DFT results

formula	theory	V/N [Å³/atom]	measured
3R-silver indium oxide	PBE+U	15.5	volume = 14.63 Å³/atom (diffraction)